{"compound": "rhombohedral calcium tetraborate", "space_group": "R3̄", "system": "start: r²SCAN", "method": "GW (G0W0 from r2SCAN)", "calculated VBM–CBM gap [eV]": 8.5}
{"compound": "SbIF2", "space_group": "Cm", "method": "r2SCAN with independent particles and HSE06's gap", "polarization anisotropy of the absorption onset [eV]": 0.25}
{"compound": "tetragonal ordered Mg₀.₄Zn₀.₆Se", "space_group": "I4̄m2", "method": "HSE06 hybrid DFT", "calculated VBM–CBM gap [eV]": 2.8}
{"compound": "L12 Ir₃Ta", "method": "r2SCAN meta-GGA", "minimum over directions of the r2SCAN phonon-limited resistivity ρ at 300 K [uOhm cm]": 7.75, "ρ_max/ρ_min over crystal directions in r2SCAN": 1, "phonon-limited resistivity at 77 K from the Ziman formula (r2SCAN) [uOhm cm]": 1.13, "r2SCAN relative temperature coefficient of the electron-phonon resistivity, d(ln ρ)/dT, at 300 K [% per K]": 0.36, "Drude momentum relaxation time at T = 300 K calculated with r²SCAN [fs]": 21.8, "plasma energy ħω_p (r2SCAN) [eV]": 5.38}
{"compound": "monoclinic BiC₂O₃", "space_group": "C2/m", "method": "r2SCAN+rVV10", "crystallographic density D_x [g/cm³]": 5.74, "decomposition energy ΔE_d (compound minus competing phases) [meV/atom]": 274, "cohesive energy E_c [eV atom⁻¹]": 5.32}
{"compound": "hexagonal ordered Ba₀.₅Sr₀.₅Ga₂", "space_group": "P6/mmm", "method": "r2SCAN meta-GGA", "crystallographic density D_x [g/cm³]": 5.12, "decomposition energy ΔE_d (compound minus competing phases) [meV/atom]": 2, "cohesive energy E_c [eV atom⁻¹]": 3.12, "density of states at the Fermi energy [per eV per atom]": 0.50}
{"compound": "LiBiOS", "space_group": "P4/nmm", "method": "r2SCAN+rVV10", "maximum eigenvalue of the hole effective-mass tensor [mₑ]": 5.27, "hole DOS mass [mₑ]": 0.93, "VB1–VB2 splitting at the VBM [eV]": 0.05, "minimum energy spacing between the highest and second-highest valence bands near the band edge [eV]": 0.00, "average in-plane m_h* [mₑ]": 0.10}
{"compound": "hexagonal PbYb₂", "space_group": "P6₃/mmc", "experimental value": "PbYb2 (Pnma): volume 31.09 Å³/atom (diffraction)", "method": "a learned potential, at 300 K with vibrations, on a structure that the potential relaxed and DFT didn't", "MLIP atomic volume at 300 K with phonon contributions [Å3/atom]": 29.92}
{"compound": "monoclinic AuBiBr₆", "space_group": "C2/c", "method": "r2SCAN+D4", "crystallographic density D_x [g/cm³]": 5.31, "decomposition energy ΔE_d (compound minus competing phases) [meV/atom]": 32}
{"compound": "tetragonal PaTlO₄", "space_group": "P4/nbm", "method": "r2SCAN meta-GGA", "static k value": 49}
{"compound": "orthorhombic Th₂NaN₃", "space_group": "Immm", "method": "DFT (PBEsol)", "formation energy per atom [eV atom⁻¹]": -1.4}
{"compound": "rhombohedral potassium hexafluoroarsenate", "space_group": "R3̄", "method": "r2SCAN meta-GGA", "crystallographic density D_x [g/cm³]": 3.04, "decomposition energy ΔE_d (compound minus competing phases) [meV/atom]": 18}